First-principles data

Ti3C2Sn MAX phase [P63/mmc] / r²SCAN / formation energy from the elements -0.93 eV per atom
RbMgHBr$_{2}$ [Pmmm] / LDA / atomic volume 23.1 A^3/atom
ordered InSe$_{0.75}$S$_{0.25}$ [P3m1], under uniaxial strain of +1% in the [1-100] direction, other dimensions fixed / HSE06@PBE / computed band gap 0.94 eV
LiI [P6$_{3}$mc], -2.25% (0001) biaxial strain / PBEsol / direction-averaged hole mass m$_{h}$ (harmonic mean) 0.880 mₑ / E(ε) − E(0) 2.434 meV/atom / half-trace of the in-plane stress tensor (compression negative) -0.561 GPa
ordered Ga$_{0.5}$Sc$_{0.5}$N [P3m1], in the unit cell of GaAlN$_{2}$ / GW (G0W0@PBE) / computed band gap 4.11 eV
monoclinic Ni$_{3}$Se$_{4}$, +1.5% (010) biaxial strain / PBE / electronic density of states near the Fermi level (within about 0.2 eV) 0.606 states/eV per atom / E(ε) − E(0) 2.823 meV/atom / half-trace of the in-plane stress tensor (compression negative) 1.829 GPa
w-BN / PBEsol / Voigt–Reuss–Hill shear modulus 389.2 GPa / Young's modulus (Voigt–Reuss–Hill average) 873.6 GPa / elastic constant C$_{11}$ 948.9 GPa / elastic constant C$_{12}$ 138.6 GPa / elastic constant C$_{13}$ 61.02 GPa [expt.: BN (cubic, F-43m): shear modulus 405 GPa (polycrystal, 298 K, binderless sintered, grain size 2-12 um); BN (hexagonal, P63/mmc): Young's modulus 85.91 GPa (ceramic, 296 K, hot-pressed, anisotropic, parallel direction)]
Ru$_{3}$Co$_{2}$Ga$_{5}$ [R-3m], +1.5% (0001) biaxial strain / SevenNet-0 (machine-learned potential) / E(ε) − E(0) 4.919 meV/atom / half-trace of the in-plane stress tensor (compression negative) 3.826 GPa
HfV$_{2}$Nb$_{2}$N$_{5}$ [R3m] / PET-MAD-S 1.6 (machine-learned potential) / elastic constant C$_{44}$ 148.6 GPa / Poisson's ratio (Voigt–Reuss–Hill average) 0.323 / longitudinal sound speed in the polycrystalline material 6.674 km/s / speed of sound (shear waves, polycrystal) 3.410 km/s / Debye temperature (elastic) 524.9 K
Cu2AlGaO4 [Imm2] / r²SCAN / maximum first-shell bond length around copper 1.864 Å
A15 Ti$_{3}$Ir, -1% (111) biaxial strain / PBE / computed band gap 0.00 eV [expt.: unstrained Ti3Ir (A15, Pm-3n): band gap 0 eV (a metal, no gap)]
zincblende Si$_{0.5}$Ge$_{0.5}$ [F-43m] / LDA (remark: doubtful) / crystallographic density D$_{x}$ 4.033 g cm⁻³ / mean nearest-neighbor separation 2.379 Å / cell length a 5.495 Å / average of the 4 shortest interatomic distances from the Ge site 2.379 Å
BaPbLaPO$_{6}$ [F-43m], +3% (001) biaxial strain, out-of-plane dimension fixed / HSE06@PBE / computed min. direct gap 4.239 eV
R-phase BiFeO$_{3}$, +2.4% (0001) biaxial strain, out-of-plane dimension fixed / PBEsol (remark: doubtful) / direction-averaged hole mass m$_{h}$ (harmonic mean) 3.613 mₑ / E(ε) − E(0) 13.85 meV/atom
zinc-blende InP [F-43m], +2.4% biaxial strain in the (001) plane, other dimensions held / SevenNet-l3i5+D3(BJ) (machine-learned potential) / lowest ω$_{opt}$(Γ) (< 0 if imaginary) 321.6 cm^-1
MnFePtNi [Pmmm], shear strain of +4.5% between the [100] and [010] directions / PBE / net spin moment 0.00 μB/atom
MgV$_{2}$O$_{4}$ [Imma] / PBE / cell length a 5.875 Å / length of lattice vector b 6.000 Å / unit cell dimension c 8.523 Å / crystallographic density D$_{x}$ 4.204 g cm⁻³ / mean nearest-neighbor separation 1.941 Å / shortest V nearest-neighbour distance 1.882 Å [expt.: MgV2O4 (magnesiocoulsonite, Fd-3m): density 4.31 g/cm³]
AuCuSn$_{2}$ [Pnnm] / PBE / cell length a 5.325 Å / length of lattice vector b 7.403 Å / unit cell dimension c 4.384 Å / crystallographic density D$_{x}$ 9.568 g cm⁻³ / mean nearest-neighbor separation 2.719 Å
AuIn$_{4}$ [Ccce], -1% (010) biaxial strain / PET-MAD-S 1.6 (machine-learned potential) / atomic volume 24.4 A^3/atom
CO$_{2}$ [Ima2] / PBE (remark: doubtful: it includes the strain energy of another functional's geometry) / formation energy from the elements -0.84 eV per atom
NaZnCO3F [P-6m2] / HSE06@PBE / computed band gap 3.88 eV
TiCoCuAl [P4mm] / PBEsol / elastic constant C$_{13}$ 136.5 GPa / elastic constant C$_{33}$ 214.4 GPa / elastic constant C$_{44}$ 101.2 GPa / Poisson's ratio (Voigt–Reuss–Hill average) 0.308 / longitudinal sound speed in the polycrystalline material 6.265 km/s / speed of sound (shear waves, polycrystal) 3.301 km/s
rocksalt YN [Fm-3m], +0.8% (001) biaxial strain / SCAN / atomic volume 14.8 A^3/atom [expt.: unstrained YN (Fm-3m): volume 14.65 Å³/atom (diffraction)]
Ni$_{2}$Co$_{3}$AgAl$_{6}$ [P-3m1] / PBEsol (remark: doubtful: it includes the strain energy of another functional's geometry) / formation energy from the elements -0.46 eV per atom
LaTlSSe [R3m] / MACE-MPA-0 (machine-learned potential) (remark: without LO-TO splitting) / top zone-centre optical mode 195 cm^-1
Mg$_{2}$SnPBr$_{3}$ [P4/mmm] / PET-OMAD-S (machine-learned potential) / atomic volume 24.9 A^3/atom
WCu [R-3m] / PBEsol / electronic density of states near the Fermi level (within about 0.2 eV) 0.610 states/eV per atom / avg. Fermi velocity v$_{F}$ 5.836 10⁵ m/s
EuCo2Cd3 [Cmcm] / PBE+U / net spin moment 0.82 μB/atom
hcp La [P63/mmc], +1% biaxial strain in the (0001) plane / LDA / atomic volume 32.9 A^3/atom [expt.: unstrained La (Fm-3m): volume 37.03 Å³/atom (diffraction)]
Fe$_{2}$CuNi [R-3m] / PBEsol / atomic volume 11.0 A^3/atom
Pt3Cd3ZnSn [Pmm2] / PET-OMat-S (machine-learned potential) / lowest ω$_{opt}$(Γ) (< 0 if imaginary) 24.22 cm^-1
ordered Ge$_{0.1}$Si$_{0.9}$ [I-4], in the unit cell of SnSi$_{9}$ / GFN1-xTB (tight binding) (remark: doubtful) / CBM effective mass 0.39 mₑ